wurtzite GaN (space group P63mc) / PBE0 / calculated smallest direct gap 3.668 eV; vs expt.: band gap = 3.4 eV (wurtzite, at Γ)
BiSbS3, sheet / PBE0@PBE / calculated smallest direct gap 2.037 eV
YLuSe2F2 (space group R-3m), +1.6% biaxial strain in the (0001) plane, other dimensions held / DFT (PBE) / calculated smallest direct gap 2.834 eV
cubic antiperovskite Ca3SbN, +2% axial strain in the [110] direction / GW (G0W0 from PBE) / calculated smallest direct gap 0.795 eV
CdZnSe2 (space group P63mc) / DFT (PBEsol) / calculated smallest direct gap 0.622 eV; vs expt.: CdZnSe2 (alloy, F-43m): band gap = 2.1 eV (experimental value quoted from Adachi's 2009 compilation)
zirconium titanate (space group P2_1/m, monoclinic) / GLLB-SC (remark: doubtful: the cell's symmetry or starting geometry may have kept it from a lower structure) / calculated smallest direct gap 5.524 eV; vs expt.: ZrTiO4 (alloy, Pbcn): band gap = 3.65 eV (diffuse reflectance at room temperature)
AgLiH2O2 (space group Pm), at 16 GPa / RPBE (remark: doubtful: the gap is so narrow that the bands may be crossed or inverted) / calculated smallest direct gap 2.197 eV
KTlTeCl6 (space group P4_2/mmc, tetragonal), at 3 gigapascals / HSE06@PBE / calculated smallest direct gap 3.099 eV
As2Sb2SeTe5 (space group Pm, monoclinic), (001) biaxial strain, ε_∥ = +1%, ε_⊥ = 0 / GW (G0W0 from PBE) (remark: doubtful: the k-points may have missed a band edge, or a crossing of bands) / calculated smallest direct gap 0.322 eV
Li2Co3NbO8 (space group R-3m, rhombohedral), -3% axial strain in the [1-100] direction / LDA (VWN) / calculated smallest direct gap 0.600 eV
zinc(II) oxide / GW (G0W0 from PBEsol) / calculated smallest direct gap 2.113 eV; vs expt.: band gap = 3.3 eV (adamantine, 300 K)
PbHgSe2 (space group R3m) / GW (G0W0 from PBE) / calculated smallest direct gap 1.018 eV